Calculated properties

formula  symmetry  case  measured  functional  result
BeAl3  Pm-3m, no. 221  -  -  PBEsol  volume 14.4 Å³/atom
Ta2Nb2C3S2  P-3m1, no. 164  -  -  r2SCAN+D4  magnetization M 0.00 μB/atom
Pt2Au4Zn  I4/mmm, no. 139  -  -  G0W0 from r2SCAN  excited-electron lifetime at 2 eV from one-shot GW 12.7 fs; G₀W₀ IMFP for 2 eV electrons 15.8 nm; G₀W₀ IMFP for 5 eV electrons 3.2 nm; quasihole lifetime at 2 eV from one-shot GW 8.5 fs; inelastic scattering length of holes at 2 eV in the G0W0 approximation 2.4 nm
W5Al3  P-4m2, no. 115  -  -  r2SCAN  formation energy per atom 0.04 eV per atom
FeSn2SbO8  Cmmm, no. 65  -  -  r2SCAN+U  theoretical density 6.47 g cm⁻³; E_compound − E_competing phases 8 meV/atom
LiGa2SnSb  R3m, no. 160  -  -  HSE06  calculated bandgap energy 0.00 eV
Sr3Y3N5  Cm  -  -  PBEsol  theoretical density 5.00 g cm⁻³; E_compound − E_competing phases 95 meV/atom
orthorhombic perovskite BaZrS3  -  -  -  derived from AMSET without the carriers' screening of phonons (r2SCAN's bands fitted to HSE06's, with spin-orbit coupling), and from the phonons' Boltzmann equation (r2SCAN+rVV10)  ZT_max (n-type, T = 600 K, κ_ph scaled from 300 K) 0.54
ZnGa2O4 spinel  -  -  -  HSE06  calculated lowest direct bandgap 4.61 eV
ScZrN2  R-3m  spin-orbit: if heavy  -  r2SCAN with the coupling to phonons  Sommerfeld coefficient γ (r2SCAN, SOC-corrected where applicable) 3.53 mJ/(mol K²)
BiS2  C2/m  -  optical gap 1.1 eV (at an unstated temperature, by UV-Vis-NIR spectroscopy)  an optimally tuned hybrid with spin-orbit coupling  calculated bandgap energy 1.21 eV
LiPd2Sn  Fm-3m, no. 225  -  -  r2SCAN, from the optical spectrum  plasma frequency of the Drude term 7.62 eV